Simulation summary

HfMo5N6 [P-31m] by GGA-PBE → density of states N(E) averaged over approximately EF ± 0.4 eV 0.480 states/eV per atom
Ga4Al2N5Sb [No. 156] by r²SCAN → density of states N(E) averaged over approximately EF ± 0.4 eV 0.086 states/eV per atom
TiV4C3 [No. 194], at 5 GPa by GGA-PBEsol → density of states N(E) averaged over approximately EF ± 0.4 eV 0.716 states/eV per atom
MnTe2 [Pa-3] by GGA-PBEsol → density of states N(E) averaged over approximately EF ± 0.4 eV 0.893 states/eV per atom, spin polarisation near the Fermi level -75.38 %, max. atomic spin moment ms 1.216 Bohr magnetons; vs observed: ordered moment 4.28 μB (for Mn, at 4 K)
ZrCo6Ge6 [No. 191], +1.6% biaxial strain in the (11-20) plane, other dimensions held by GGA-PBEsol → density of states N(E) averaged over approximately EF ± 0.4 eV 0.739 states/eV per atom
Ti2TaVS8 [No. 35] by PBE+U → density of states N(E) averaged over approximately EF ± 0.4 eV 0.284 states/eV per atom, spin polarisation near the Fermi level 32.67 %, max. atomic spin moment ms 1.724 Bohr magnetons
ordered W0.375Mo0.625N [No. 187] by GGA-PBEsol → density of states N(E) averaged over approximately EF ± 0.4 eV 0.385 states/eV per atom
HfV3Si8 [No. 38], -0.75% uniaxial strain along [001] by rSCAN → density of states N(E) averaged over approximately EF ± 0.4 eV 0.476 states/eV per atom
IrCuAs2I2 [No. 14] by PBE+D3(BJ) → density of states N(E) averaged over approximately EF ± 0.4 eV 0.490 states/eV per atom
Ca2Hg2CTe [P-6], on the lattice of Ca2Hg2CSe by GGA-PBE → density of states N(E) averaged over approximately EF ± 0.4 eV 0.349 states/eV per atom
Cr2MoO9 [No. 123] by GGA-PBE → density of states N(E) averaged over approximately EF ± 0.4 eV 0.473 states/eV per atom, spin polarisation near the Fermi level -22.91 %, max. atomic spin moment ms 0.230 Bohr magnetons
MgRh6P4 [No. 187], +1% biaxial strain in the (0001) plane by r²SCAN → density of states N(E) averaged over approximately EF ± 0.4 eV 0.431 states/eV per atom, energy relative to the unstrained structure 2.443 meV atom⁻¹, average in-plane stress (tensile positive) 2.884 GPa
Ni9Ga3C [No. 123] by LDA → density of states N(E) averaged over approximately EF ± 0.4 eV 0.696 states/eV per atom
CoWP [No. 62], +3% uniaxial strain along [010], other dimensions held by GGA-PBEsol → density of states N(E) averaged over approximately EF ± 0.4 eV 0.617 states/eV per atom, uniaxial stress σ (positive in tension) 11.41 GPa
orthorhombic perovskite CaRuO3, +1.6% uniaxial strain along [100], other dimensions held by GGA-PBEsol → density of states N(E) averaged over approximately EF ± 0.4 eV 0.621 states/eV per atom, spin polarisation near the Fermi level -19.61 %, max. atomic spin moment ms 0.793 Bohr magnetons, energy relative to the unstrained structure 2.418 meV atom⁻¹, uniaxial stress σ (positive in tension) 4.388 GPa
CoSi2 [No. 64], on the lattice of CoGe2 by PW91 → density of states N(E) averaged over approximately EF ± 0.4 eV 0.382 states/eV per atom